## TmAu2 [I4/mmm]
BLYP results
lattice constant a: 3.795 Å
lattice constant c: 9.109 Å
experiment: a = 3.644, c = 8.896 Å (diffraction)

## Heusler Pd2HfAl
r2SCAN, corrected for spin-orbit coupling results
formation energy: -0.83 eV/atom

## Ag [Fm-3m]
r2SCAN meta-GGA results
lattice constant a: 4.105 Å
experiment: a = 4.09 Å (fcc, in calcined multiphase oxide composite powder, XRD Rietveld refinement)

## rhombohedral LiSn2As2 [No. 166]
LAK results
volume: 26.1 Å³/atom